Calculated properties

Formula & Space group & System & lab value & Method & Remark & Result \\
\hline
AgBO2 & I-42d, tetragonal & S at the O position (SO), 1 in 16 & - & PBEsol & - & substitution energy 1.88 eV \\
MgB4 & Pnma & Cu substituting for B (6-fold site), 1 in 32 & - & HSE03 & doubtful: the k-mesh, or the interpolation on it, may be too coarse & theoretical gap between filled and empty levels 0.000 eV \\
kagome-staircase Ni3V2O8 & - & Pt at the Ni position (Pt(Ni)) (site 2 of 2), 1 in 6 & undoped Ni3V2O8 (Kagome staircase, commensurate antiferromagnetic state, Cmce): band gap 2.35 eV (single crystal, 1.6 K, optical absorption) & GW (G₀W₀@r2SCAN) & doubtful & theoretical widest gap near the Fermi level 1.585 eV \\
TaS2 & R-3m, rhombohedral & Na at the Ta position (NaTa), 1 in 8 & - & r2SCAN+D3(BJ) & - & density of states within about 0.4 eV of the Fermi level 0.363 states/eV per atom \\
Ta6Mo & I4/mmm & - & - & SevenNet-l3i5 (machine-learned potential) & - & formation energy -0.04 eV/atom \\
VCr8 & I4/mmm, tetragonal & (100) face, 4.2 Å film & - & r2SCAN+rVV10 & doubtful: it includes the strain energy of another functional's geometry & surface energy 2.49 J/m2 \\
Sr2Rh4BiSb3 & C222, orthorhombic & As at the Sb position (AsSb) (5-fold site), 1 in 9 & - & PBEsol & - & lattice constant a 6.544 Å; lattice constant b 6.331 Å; lattice constant c 10.53 Å; mean distance from the doped site to its 5 nearest neighbours 2.467 Å; change in volume per atom -1.226 % \\
Ti6N5 & C2/m, monoclinic & neutral N self-interstitial (N(i)), 33-atom cell & - & LDA & - & density of states within about 0.4 eV of the Fermi level 0.420 states/eV per atom \\
Ca2Ag5Zn5 & Pmmm, orthorhombic & Y at the Ca position (YCa) (next to 10 Ag and 8 Zn), 1 in 4 & - & HSE06 & doubtful: it includes the strain energy of another functional's geometry & substitution energy -0.16 eV \\
InGa3PAs3 & R3m, rhombohedral & Cd at the In position (CdIn), 1 in 4 & - & PET-OMat-S (machine-learned potential) & - & substitution energy 0.51 eV \\
CrRu2 & C2/m, monoclinic & - & - & v2-sregTM & - & density of states within about 0.2 eV of the Fermi level 1.014 states/eV per atom \\
Sb2AsS2 & C2/m, monoclinic & Al at the S position (AlS) (3-fold site), 12.5% Al & - & rVV10 & - & lattice constant a 11.96 Å; lattice constant b 4.073 Å; lattice constant c 13.00 Å; mean distance from the doped site to its 3 nearest neighbours 2.819 Å; change in volume per atom 2.770 % \\
MgGa2 & P63/mmc, hexagonal & - & - & mBEEF & - & theoretical band gap 0.00 eV \\
perovskite SrHfS3 & - & (100) face, 10.6 Å film & - & HISS+SOC & - & theoretical smallest direct gap 2.932 eV \\
Y2AgSe & Cmcm & (110) surface, 3.9 Å film & - & PBEsol & - & surface energy 1.20 J/m2 \\
Hf3Ti2W3C4 & P3m1, trigonal & neutral Ti on the Hf site (TiHf) (site 3 of 3), 48-atom cell, from the pure elements & - & HSE06 & doubtful: it includes the strain energy of another functional's geometry & formation energy -0.38 eV \\